L21 ScCu2Al: calculated and measured properties

Lattice constant a: calculated: GGA-PBEsol 6.133 Å; r²SCAN 6.164 Å | expt.: 6.199 Å